{"formula": "Mg2CdZn2S5", "sg": "No. 119", "xc": "r2SCAN meta-GGA", "bulk modulus [GPa]": 67}
{"formula": "TlSe-type In0.5Ga0.5Te", "sg": "No. 140", "xc": "r2SCAN+rVV10", "bulk modulus [GPa]": 25}
{"formula": "Rb2Sn2O3", "sg": "R-3m", "xc": "r2SCAN+rVV10", "bulk modulus [GPa]": 33}
{"formula": "ZrSn4O10", "sg": "No. 2", "xc": "r2SCAN meta-GGA", "bulk modulus [GPa]": 208}
{"formula": "LaCu5Sn", "sg": "No. 62", "xc": "r2SCAN meta-GGA", "bulk modulus [GPa]": 107}
{"formula": "HfIrSn", "sg": "P-62m", "xc": "r2SCAN meta-GGA", "bulk modulus [GPa]": 180}
{"formula": "LiSr2Hg", "sg": "No. 38", "xc": "r2SCAN+rVV10", "bulk modulus [GPa]": 22}
{"formula": "Li2MoBr6", "sg": "R-3", "xc": "r2SCAN+rVV10", "bulk modulus [GPa]": 19}
{"formula": "ZnRh2O4", "sg": "No. 227", "xc": "r2SCAN meta-GGA", "bulk modulus [GPa]": 201}
{"formula": "Gd2Te5", "sg": "No. 63", "xc": "r2SCAN meta-GGA", "bulk modulus [GPa]": 40}
{"formula": "ordered Mg7Ga0.5Al0.5", "sg": "No. 187", "xc": "r2SCAN meta-GGA", "bulk modulus [GPa]": 43}
{"formula": "CuCd2InS4", "sg": "No. 82", "xc": "r2SCAN+rVV10", "bulk modulus [GPa]": 70}
{"formula": "α-Mg3Bi2", "sg": "P-3m1", "xc": "r2SCAN meta-GGA", "bulk modulus [GPa]": 41, "experimental value": "bulk modulus = 38.4 GPa (resonant ultrasound spectroscopy)"}
{"formula": "Pu3Co", "sg": "No. 63", "xc": "r2SCAN meta-GGA", "bulk modulus [GPa]": 46}
{"formula": "ZrNiCd", "sg": "No. 189", "xc": "r2SCAN meta-GGA", "bulk modulus [GPa]": 130}
{"formula": "Zr2Ni3", "sg": "No. 63", "xc": "r2SCAN meta-GGA", "bulk modulus [GPa]": 142}